Computed values

2H-SiC (biaxial ε_∥ = -0.75%, (0001) plane) was studied in DFT (r2SCAN), where its strain component in the direction normal to (0001) equals 0.131 %.
A sheet of Sn₃GeSSe₇ (-1% in-plane biaxial strain) was studied in HSE06+D3(BJ) (remark: doubtful), where its valence band maximum below the vacuum level equals 6.32 eV.
Within PET-OMAD-S (machine-learned potential), Sn2Si3CGe4 (R3m) is found to have an atomic volume of 21.5 A^3/atom.
Al₃As₂Sb (P3m1) (biaxially strained by +1.5% in the (101̄0) plane, cell otherwise fixed) was studied in GW (G₀W₀@PBE), where its calculated lowest direct bandgap equals 1.306 eV.
Co3Ni2Si10 (Immm) (+2.4% shear strain between [001] and [100]) was studied in DFT (PBE) (remark: doubtful: the average over energy may be far from the value at the Fermi level itself, and can even change the other way), where its density of states within about 0.4 eV of the Fermi energy equals 0.224 states/eV per atom.
NbWC2 (Pmm2) was studied in revTPSS, where its atomic volume equals 10.9 A^3/atom.
Within PBE+U, lithium lead chromium fluoride (LiPbCr₂F₉) (C2/c) is found to have an enthalpy of formation of -2.99 eV per atom.
Within optB88-vdW, NaLaTi2O6 (I-42m) (at 2 GPa) (remark: doubtful) is found to have a directionally averaged hole effective mass (harmonic mean) of 2.003 m_0.
Within DFT (PBEsol), simple cubic Bi is found to have an atomic volume of 33.5 A^3/atom. Experimentally, Bi (R-3m) has a volume of 35.38 Å³/atom (diffraction).
Within MACE-MPA-0 (machine-learned potential), ordered Ni₂Ge₀.₂₅Si₀.₇₅ (Imm2) (at a pressure of 4 GPa) is found to have an atomic volume of 11.0 A^3/atom.
YAg3C (Pm-3m) was studied in MACE-MPA-0 (machine-learned potential), where its compression modulus equals 76 GPa.
A sheet of indium telluride (InTe) was studied in r2SCAN+rVV10, where its valence band maximum below the vacuum level equals 5.70 eV.